First-principles data

Y₂CBrCl (space group Cm) (ordered Cm structure) was studied in PET-OMAD-S+D3(BJ) (machine-learned potential), where its shear modulus (Hill average) equals 28.28 GPa, its Young's modulus (Hill average) equals 70.57 GPa, its highest zone-centre vibration of the computed cell equals 514.6 cm⁻¹, its energy relative to the P1 order equals -0.004 meV/atom and its Poisson's ratio (Hill average) equals 0.248.
As measured, IrHfSi (Pnma) has a Debye temperature of 325 K (polycrystal, calorimetric, T³ term of the normal-state heat capacity below 5 K). Within MACE-MPA-0 (machine-learned potential), IrHfSi (space group Pnma) is found to have a shear modulus (Hill average) of 95.73 GPa, a Young's modulus (Hill average) of 250.3 GPa, a Poisson's ratio (Hill average) of 0.307, a longitudinal speed of sound in a polycrystal of 4.986 km/s, a transverse speed of sound in a polycrystal of 2.629 km/s and an elastic Debye temperature of 347.8 K.
Ge₂MgSSe₂ (space group P3̄m1) was studied in PBEsol, where its shear modulus (Hill average) equals 41.95 GPa, its Young's modulus (Hill average) equals 104.4 GPa, its elastic constant C11 equals 124.9 GPa, its elastic constant C12 equals 36.44 GPa and its elastic constant C13 equals 46.25 GPa.
Within SevenNet-l3i5 (machine-learned potential), Mo₈W₂Ta (space group C2/m) is found to have a shear modulus (Hill average) of 54.22 GPa, a Young's modulus (Hill average) of 152.5 GPa, a Poisson's ratio (Hill average) of 0.406, a longitudinal speed of sound in a polycrystal of 5.284 km/s, a transverse speed of sound in a polycrystal of 2.098 km/s and an elastic Debye temperature of 280.1 K.
KZnP (space group P-6m2) was studied in optB88-vdW, where its shear modulus (Hill average) equals 31.20 GPa, its Young's modulus (Hill average) equals 76.80 GPa, its elastic constant C11 equals 126.2 GPa, its elastic constant C12 equals 40.72 GPa and its elastic constant C13 equals 14.89 GPa.
Al₈Cd (space group I4/mmm) was studied in PET-MAD-S 1.6 (machine-learned potential), where its shear modulus (Hill average) equals 29.35 GPa, its Young's modulus (Hill average) equals 78.69 GPa, its elastic constant C11 equals 120.8 GPa, its elastic constant C12 equals 59.20 GPa, its elastic constant C13 equals 65.94 GPa and its elastic constant C33 equals 117.7 GPa.
Within PET-OMat-S (machine-learned potential), HfRuSi (space group Pnma) is found to have a shear modulus (Hill average) of 85.56 GPa, a Young's modulus (Hill average) of 223.4 GPa, a Poisson's ratio (Hill average) of 0.305, a longitudinal speed of sound in a polycrystal of 5.340 km/s, a transverse speed of sound in a polycrystal of 2.827 km/s and an elastic Debye temperature of 374.1 K.
Within MACE-MPA-0 (machine-learned potential), CuCdGe₂P₃As (space group P1) is found to have a shear modulus (Hill average) of 25.63 GPa, a Young's modulus (Hill average) of 67.86 GPa, a Poisson's ratio (Hill average) of 0.324, a longitudinal speed of sound in a polycrystal of 4.592 km/s, a transverse speed of sound in a polycrystal of 2.344 km/s and an elastic Debye temperature of 280.1 K.